Benchmark for hexagonal EuCl3

Lattice constant a. Calculations give 7.368 Å with GGA-PBEsol. Experiment gives 7.369 Å (hexagonal).

Lattice constant c. Calculations give 4.111 Å with GGA-PBEsol. In the lab it is 4.133 Å (powder X-ray diffraction).

Density. Calculations give 4.36 g/cm³ with r2SCAN+rVV10, 4.438 g/cm³ with GGA-PBEsol and 4.25 g/cm³ with r²SCAN. Measurements give 4.4 g/cm³ (hexagonal).

Formation energy. Calculations give -2.365 eV/atom with r2SCAN+rVV10 and -2.267 eV/atom with r²SCAN. Experiment gives -936 kJ/mol, or -2.43 eV/atom (formation enthalpy, 298 K).